DFT results

1. Sn2SiGe3 (#119): revTPSS near-Fermi-level density of states (DOS, window half-width ≈ 0.4 eV) 0.065 states/eV per atom
2. MgScAu4Zn2 (#166): optB88-vdW near-Fermi-level density of states (DOS, window half-width ≈ 0.4 eV) 0.353 states/eV per atom
3. ordered Hg0.6Zn0.4Te (#44): DFT (r2SCAN) mean atomic volume 32.5 Å³ per atom
4. Fr2TlTaO4 (Imm2), neutral Tl vacancy, 32-atom cell: hybrid DFT (HSE06) calculated largest eigenvalue gap in the neighborhood of the Fermi level 2.541 eV, calculated HOMO-LUMO energy gap ΔEHL 1.474 eV, total magnetization of the cell 1 Bohr magnetons, max. atomic spin moment ms 0.182 Bohr magnetons
5. powellite (CaMoO4), P-for-O substitution, 1/16 substitution: DD-RSH-CAM calculated largest eigenvalue gap in the neighborhood of the Fermi level 2.722 eV, calculated HOMO-LUMO energy gap ΔEHL 2.722 eV, total magnetization of the cell 1 Bohr magnetons, max. atomic spin moment ms 0.368 Bohr magnetons [measured: undoped CaMoO4 (I41/a): band gap = 4.76 eV (single crystal, optical absorption edge)]
6. Ca2AgIn8 (#123), Si-for-In substitution (site 2 of 3), 1/32 substitution: DFT (r2SCAN) unit-cell edge length a 4.778 Å, c 12.11 Å, mean distance between the dopant and its 12 nearest neighbours 3.268 Å, volume change per atom -0.743 %
7. Li4YLu3Pt4Ge4 (#215): PET-OMAD-S (machine-learned potential) mean atomic volume 16.5 Å³ per atom
8. Ga2S3 (#8), Ge-for-Ga substitution (site 4 of 4), 1/12 substitution: DFT (LDA) (remark: doubtful) total magnetization of the cell 0.333 Bohr magnetons, max. atomic spin moment ms 0.048 Bohr magnetons
9. ordered Ge0.25Si0.75 (100) surface (#59), hydrogen-terminated film, 7.8 Å thick: DFT (r2SCAN) ionization potential 4.81 eV
10. YTe2 (P4/nmm), (100) surface, 15.3 Å film: HSE12s calculated band gap 0.00 eV
11. KCN (#9): DFT (LDA) calculated Eg^dir 5.441 eV
12. Cr3Si-type Nb3Rh, Cu-for-Rh substitution, 1/8 substitution: DFT (r2SCAN) substitution energy 1.54 eV